Simulation summary

cubic Ca1 H6 Ni2 Sr1 (Fm-3m) | r2SCAN | elastic shear modulus 55 GPa | elastic modulus (E) 139 GPa
orthorhombic Ga1 Li1 O3 Zn1 (C222), shells: O 2p Zn 3d | PBEsol-1/2 on O 2p and Zn 3d | ΔE_g (smallest vertical gap minus band gap, PBEsol-1/2 on the O 2p and Zn 3d shells) 0.00 eV
Ca3Mg5Zn10 (Cc) | r2SCAN | elastic shear modulus 40 GPa | elastic modulus (E) 96 GPa
tetragonal Ga9 Rh2 (I4/m), (101) face | r2SCAN | work function 4.43 eV
monoclinic Cu2 La1 O4 (C2/c) | Boltzmann equation in the hybrid HSE06 | relative weight of the Wigner coherence term in κ_lat at room temperature (BTE with the HSE06 hybrid functional) 2.52 % | average frequency-normalised phonon broadening at room temperature at the HSE06 level 1.3 %
tetragonal Bi3 Hg4 Pb1 (I4/mmm) | r2SCAN | V/N 27.9 Å^3/atom
rhombohedral Bi1 Cs4 Dy3 S8 (R-3m) | r2SCAN (remark: 4f levels left out) | calculated electronic band gap 2.51 eV
orthorhombic Cu2 O3 Si1 (Cmc21) | r2SCAN | r2SCAN-BTE κ_l ∥ a at room temperature 4.74 W/(m K) | r2SCAN lattice thermal conductivity κ_L in the b direction at room temperature from the phonon Boltzmann equation 2.83 W/(m K) | c-axis phonon thermal conductivity κ_ph at room temperature (Boltzmann transport equation, r²SCAN meta-GGA) 3.59 W/(m K) | thermal-conductivity-weighted median phonon mean free path at room temperature from r2SCAN BTE calculations 5.8 nm | isotopically pure average lattice thermal conductivity at room temperature (r2SCAN, BTE) 3.74 W/(m K) | proportion of heat-carrying phonon scattering due to four-phonon interactions in an r2SCAN BTE calculation at room temperature 20.0 %
orthorhombic Ga2 O4 V1 (Imma), wavelength: 633, thickness: 10 | r2SCAN | R at 633 nm 12 % | −Re(ε)/Im(ε) at a wavelength of 633 nm 0.00 | CIELAB lightness 43 | redness (a*) -3 | colour coordinate b* 2 | CIELAB chroma C*_ab 4
cubic Sb1 Ti3 (Pm-3n) | r2SCAN | V/N 17.9 Å^3/atom; vs lab value: volume = 17.76 Å³/atom (diffraction)
rhombohedral Al4 B6 O15 (R3), temperature: 300 | r2SCAN | c-axis phonon thermal conductivity κ_ph at room temperature (Boltzmann transport equation, r²SCAN meta-GGA) 23.01 W/(m K) | κ_lat/α_linear (r2SCAN, 300 K) 3.64 MW/m
trigonal C1 O2 Th2 (P-3m1) | r2SCAN | theoretical density 10.11 g/cm^3 | decomposition energy (negative if stable) 47 meV atom⁻¹ | cohesive energy 7.68 eV atom⁻¹
RbSr2BiO5 (Immm) | r2SCAN | magnetic moment 0.00 Bohr magnetons per atom
Rb2CuTaTe4 (Fddd) | DD-RSH-CAM with spin-orbit coupling | calculated electronic band gap 1.96 eV
rhombohedral Be1 Cu2 Sr1 (R-3m) | r2SCAN | bulk modulus 60 GPa
cubic O3 Os1 (Pm-3m), spin-orbit: if heavy | Ziman's formula (on r²SCAN's electron-phonon coupling, with PBEsol's spin-orbit correction) | temperature coefficient of the phonon-limited resistivity at room temperature (r2SCAN, with any spin-orbit correction) 0.518 % per K
monoclinic Bi2 F2 O4 Th1 (C2/c) | r2SCAN | theoretical density 8.80 g/cm^3 | decomposition energy (negative if stable) 37 meV atom⁻¹ | cohesive energy 5.28 eV atom⁻¹
PtGeTe (Pca21) | r²SCAN+rVV10 | theoretical density 10.61 g/cm^3 | decomposition energy (negative if stable) 9 meV atom⁻¹ | cohesive energy 4.73 eV atom⁻¹
orthorhombic Ga6 Li1 Si1 (Cmc21), (010) face | r²SCAN+rVV10 | work function 4.82 eV
PF3·2HF (P1), (1-10) surface | r²SCAN+rVV10 | γ_surf 0.10 J m⁻²
rhombohedral B2 Cr1 O6 Zn1 (R-3), temperature: 300 | HSE06 (remark: without scattering by spins) | κ_ph at room temperature along the most thermally conductive direction, from the BTE at the HSE06 level 7.56 W/(m K) | mean lattice contribution to the thermal conductivity at room temperature with all elements monoisotopic (Boltzmann equation, HSE06) 7.05 W/(m K) | a-axis lattice thermal conductivity at room temperature (BTE, HSE06) 7.56 W/(m K) | HSE06 phonon thermal conductivity in the b direction at room temperature from Boltzmann transport theory 7.56 W/(m K) | κ_L along c at room temperature (HSE06, phonon BTE) 5.62 W/(m K)
hexagonal Ga1 I3 O9 (P63) | HSE06+D3 | V/N 14.2 Å^3/atom; vs lab value: volume = 14.56 Å³/atom (290 K, diffraction)
GeSiBr (P63/mmc) | r2SCAN | V/N 26.1 Å^3/atom
HfZn2Al (P4/mmm), (211) surface | PBEsol | work function 4.00 eV
orthorhombic Cd3 Mg1 Sb8 (C222), temperature: 600, bands: hse06, carriers: holes, doping: 19 | strained cells' stresses (r²SCAN+rVV10) | longitudinal elastic modulus (AMSET input) 56 GPa
HfTi2N3 (P-3m1), double counting: following, bands: r2scan, kelvin: 600, wavelength: 633 | r²SCAN+DMFT at 600 K with no U on the anions, paramagnetic, from the conductivity under 0.5 eV | plasma energy ħω_p from σ_1(ω) below 0.5 eV in dynamical mean-field theory 7.07 eV
trigonal Au1 Cu2 Se4 V1 (P31), temperature: 600, bands: hse06, carriers: holes, doping: 19 | AMSET without the carriers' screening of phonons (r²SCAN's bands fitted to HSE06's, with spin-orbit coupling) | AMSET-calculated hole mobility μ_h at 600 K 67 cm²/Vs | second-best-axis μ_p at 600 K computed with AMSET 69 cm²/Vs | Fröhlich scattering fraction for holes in the impurity-free crystal at 600 K 90 % | polar optical phonon scattering rate of holes in the pure crystal at 600 K 30.5 per ps | hole mobility at p = 10¹⁹ cm⁻³ and 600 K (AMSET) 40 cm²/Vs | p-type conductivity at p = 10¹⁹ cm⁻³ and 600 K (AMSET) 64 S/cm
tetragonal Pt2 Se4 Th1 (P42/mmc) | r²SCAN with the gap of HSE06, with independent particles | imaginary part of the film's refractive index at 248 nm 1.93 | n_film(248 nm) 2.57
cubic Cd1 O1 (F-43m) | HSE06 | calculated min. direct gap 0.99 eV | theoretical density 6.53 g/cm^3 | decomposition energy (negative if stable) 31 meV atom⁻¹; vs lab value: Cd1 O1 (rock salt, Fm-3m): smallest direct gap = 2.3 eV; Cd1 O1 (rock-salt, Fm-3m): density = 8.15 g/cm³
Tl2Hg4AlBr3Cl6 (P1) | HSEsol | magnetic moment 0.00 Bohr magnetons per atom
tetragonal Ca2 Li1 O1 Sb1 (P4/mmm), (101) face | r²SCAN+rVV10 | ionization energy 3.02 eV
WO2 (Fm-3m) | r²SCAN+U | Debye velocity v_D 4.43 km/s | highest acoustic velocity v_max over all propagation directions 7.34 km/s | slowest speed of sound in any crystal direction 3.67 km/s | polycrystalline specific acoustic impedance ρv_L 81.1 MRayl | κ_min (Cahill, 300 K) 1.40 W/(m K)